| compound | symmetry | case | method | remark | computed E_g [eV] | experimental value |
|---|---|---|---|---|---|---|
| Ag2O2Zn | Ibam | - | DD-RSH-CAM | - | 2.41 | - |
| L12 Pt3Sn | - | under biaxial strain of +1% in the (001) plane | DFT (PBEsol) | - | 0.00 | - |
| Ag2Al5Cu2In3 | Fmm2 | - | vdW-DF2 | - | 0.00 | - |
| AgAlHfPd | F-43m | at 10 GPa | HISS+SOC | - | 0.00 | - |
| NaRuO3 | P21/m | - | HSE06 hybrid DFT | doubtful | 0.95 | - |
| LaNb2Ru3 | P4/mmm | under biaxial strain of +1.6% in the (100) plane | HSE06 hybrid DFT | - | 0.00 | - |
| Cu2NaSe4V | P-42m | constrained to the AgCu2VSe4 lattice | HSE06 hybrid DFT | - | 1.75 | - |
| Ge2MoTaV2 | P4mm | - | HSE06 hybrid DFT | - | 0.00 | - |
| titanium dioxide | P21/c | - | HSE06 hybrid DFT | - | 5.00 | TiO2 (anatase, I41/amd): band gap 3.2 eV (bulk) |
| S2SeTe2Zn5 | Cm | +2% biaxial (001) strain at constant perpendicular cell length | r2SCAN meta-GGA | - | 1.43 | - |
| wurtzite zinc oxide | P63mc | [1-100]–[11-20] shear strain: +1.8% | DFT (PBEsol) | - | 0.70 | unstrained ZnO (adamantine, P63mc): band gap 3.3 eV (300 K) |
| B2CdO6Si | R-3 | - | revPBE0 | - | 6.79 | - |
| WC-type zirconium monosulfide | P-6m2 | under biaxial strain of -2% in the (10-10) plane | r2SCAN+SOC | - | 0.00 | unstrained ZrS (NaCl type, Fm-3m): band gap 0 eV (a metal, no gap) |
| Cd5SeTe4 | R3m | -3% biaxial strain in the (0001) plane | HSE06 hybrid DFT | - | 1.16 | unstrained Cd5SeTe4 (alloy, F-43m): band gap 1.43 eV (photoluminescence) |
| TiNbVW | F-43m | +0.75% biaxial strain in the (001) plane | HSE06 hybrid DFT | - | 0.00 | - |
| Br6SrTh | R-3 | under biaxial strain of +1% in the (0001) plane | HSE06 hybrid DFT | - | 5.47 | - |
| Al3AsBP3 | P3m1 | - | PBEsol+SOC | - | 0.38 | - |
| scheelite-type barium tungstate | - | - | DFT-LDA | - | 4.77 | - |
| Bi2GaS6Sc | Pm | - | HSE06 hybrid DFT | - | 1.76 | - |
| GeW7 | Pm-3 | - | rVV10 | - | 0.00 | - |
| Ga3Mg | I4/mmm | - | r2SCAN+D3(BJ) | - | 0.00 | - |
| AgIn2LaZn | I4mm | constrained to the MgLaZnIn2 lattice | HSE06 hybrid DFT | - | 0.00 | - |
| CuInSnSe4 | I-4 | - | HSE06 hybrid DFT | - | 1.46 | CuInSnSe4 (tetragonal): band gap 0.71 eV |
| AgSnSrZn2 | Imm2 | - | HSE06 hybrid DFT | - | 0.00 | - |
| Al3AsBi3In | R3m | constrained to the InAl3AsSb3 lattice | HSE12 | - | 0.00 | - |
| KNa2P | Pmmn | - | rMS-RPBEl | - | 0.63 | - |
| CaCuGeSi2 | I4mm | constrained to the CaPtGeSi2 lattice | MS2 | - | 0.00 | - |
| AsIn2LiTe2 | I-4m2 | - | HSE06 hybrid DFT | - | 1.35 | - |
| PdPtSe3Te3Ti | R3 | - | GW (G0W0@HSE06) | - | 0.75 | - |
| LaPdPt4 | Cmmm | - | rev-vdW-DF2 | - | 0.00 | - |
| copper carbodiimide | Cmcm | constrained to the NiCN2 lattice | HSE12s | doubtful: a missing or small moment may come from starting with too little spin, or none | 0.00 | - |
| Lu2SbTe | P4/mmm | - | HSE06 hybrid DFT | - | 0.00 | - |